DFT results

HfNb5MoN7 (I4mm, No. 107) by PBEsol => ΔHf -1.2 eV atom⁻¹
Cd3BN3 (P4/mmm, No. 123) by r2SCAN => bulk modulus B0 118 GPa
2H-niobium(IV) sulfide, -1% uniaxial strain along [11-20] by r²SCAN+D3(BJ) => unit cell dimension c 11.95 Å, calculated density 4.573 g/cm3, ⟨dNN⟩ 2.465 Å, shortest S nearest-neighbour distance 2.465 Å, largest S–ligand distance in the first coordination shell 2.472 Å, average lateral strain 0.244 %; vs experimental value: unstrained NbS2 (2H, P63/mmc): a = 3.31, c = 11.89 Å (diffraction); unstrained NbS2 (hexagonal, P63/mmc): density = 4.41 g/cm³
MgZnTe2 (Pmn21, No. 31), +2% uniaxial strain along [100] by PBEsol => V/N 31 Å^3/atom